Calculated properties

compound & space group & theory & average volume per atom [Å³/atom] & measured \\
\hline
Ca5MgGa2 & I4/mcm & DFT-r2SCAN & 31.7 & - \\
Cu3CrTe3S & R3m & DFT-r2SCAN & 24.1 & - \\
Ba7CuFe6F34 & C2/m & r2SCAN+U & 15.2 & volume 14.93 Å³/atom (diffraction) \\
Ni13Pt3 & Amm2 & DFT-r2SCAN & 11.6 & - \\